Computed values

1. orthorhombic Sr2WO5 (strontium tungsten oxide) [Pnma, #62]: HSE06 calculated lowest direct bandgap 3.21 eV, mass density 5.56 g cm⁻³, E_compound − E_competing phases 91 meV atom⁻¹ [measured: Sr2WO5 (Pna21): band gap = 4.0 eV (powder, UV-vis diffuse reflectance)]
2. Tl4SeI2 [Pbam], (110) surface: r2SCAN+rVV10 ionisation energy 5.14 eV